Calculated properties

GeHfO4 [No. 216] by DFT-LDA => static dielectric constant 4.0
NaCl [No. 194], P-62m before relaxation by GGA-PBE => static dielectric constant 7.0; vs experimental value: NaCl (Fm-3m): static permittivity 5.62 (293 K, at 2 MHz)
B2S2Te [No. 109], at a pressure of 1.5 GPa by GGA-PBE => static dielectric constant 9.2
tetragonal BaTiO3 [No. 99], lattice parameters set to PbTiO3 values by GGA-PBEsol => static dielectric constant 61.0; vs experimental value: unstrained BaTiO3 (P4mm): static permittivity 1200 (at 3 GHz)
InAl2As3 [No. 119] by DFT-LDA (remark: doubtful) => static dielectric constant 13.2
anatase-type ZrO2, +1% [001] uniaxial strain, lateral dimensions fixed by GGA-PBEsol => static dielectric constant 15.8; vs experimental value: unstrained ZrO2 (phase not stated): static permittivity 25 (approximate value)
alpha-Si3N4 [No. 159] by GGA-PBEsol => static dielectric constant 8.2; vs experimental value: static permittivity 7.68 (α, CVD, at 35 GHz, density 3.15 g/cm3)
Cs2SeBr6 [Fm-3m], -1% biaxial strain in the (001) plane by GGA-PBEsol => static dielectric constant 8.2
wurtzite AlAs [P63mc], +4.5% shear strain between [0001] and [11-20] by DFT-LDA => static dielectric constant 11.5; vs experimental value: unstrained AlAs (zincblende, F-43m): static permittivity 10.16
GaB2N2P [P3m1] by GGA-PBEsol (remark: doubtful) => static dielectric constant 11.3
chalcopyrite AgAlTe2, ε_biax = +0.8% in the (001) plane by GGA-PBE (remark: doubtful) => static dielectric constant 11.0
wurtzite BeTe [No. 186], ε_biax = -2.25% in the (0001) plane by GGA-PBEsol => static dielectric constant 8.4
HfTiZr2O8 [I-42m], +0.75% biaxial strain in the (110) plane by GGA-PBE => static dielectric constant 38.4
Ga3PAs2 [No. 119], lattice parameters set to Al3PAs2 values by GGA-PBE (remark: doubtful) => static dielectric constant 16.5
AlSb by GGA-PBE (remark: doubtful) => static dielectric constant 13.4; vs experimental value: static permittivity 12.04
InF3 [R-3c] by GGA-PBEsol => static dielectric constant 6.3
Mg2PI [No. 160], lattice parameters set to Mg2AsI values by PBE+D3(BJ) (remark: doubtful) => static dielectric constant 9.5
c-BN, at a pressure of 1.5 GPa by GGA-PBEsol => static dielectric constant 6.9; vs experimental value: BN (zincblende, F-43m) at ambient pressure: static permittivity 7.1
ordered Sc0.5Al0.5N [No. 156], lattice parameters set to GaAlN2 values by GGA-PBE => static dielectric constant 10.4
ScNbN2O [No. 65], +1% [010] uniaxial strain by GGA-PBE => static dielectric constant 31.9
ordered Sn0.5Si0.5O2 [No. 65], ε_biax = +1.5% in the (010) plane by GGA-PBEsol => static dielectric constant 13.6
tetragonal HfO2 by GGA-PBEsol => static dielectric constant 61.5; vs experimental value: HfO2 (phase not stated): static permittivity 25 (gate dielectric)
HfSn2SiO8 [Cmm2] by GGA-PBEsol => static dielectric constant 15.0
PbFCl-type CaFBr [No. 129] by GGA-PBEsol => static dielectric constant 8.6
Ga2AlN3 [No. 156], +0.8% [0001] uniaxial strain by GGA-PBEsol => static dielectric constant 9.8
cubic BaF2 [Fm-3m] by GGA-PBE => static dielectric constant 9.1; vs experimental value: static permittivity 7.3 (at 2 MHz)
PbTiO2S [P4mm] by GGA-PBEsol => static dielectric constant 56.5
SiO2 [No. 19] by GGA-PBEsol => static dielectric constant 4.0; vs experimental value: SiO2 (amorphous): static permittivity 3.9 (298 K)
K2NaAlF6 [Fm-3m], -2.25% biaxial strain in the (111) plane by r²SCAN => static dielectric constant 5.7
SnSi2GeO8 [P1] by r²SCAN => static dielectric constant 5.0
SrCdO2 [No. 166] by DFT-LDA => static dielectric constant 16.5
ordered Mg0.5Zn0.5O [No. 156] by GGA-PBEsol => static dielectric constant 7.6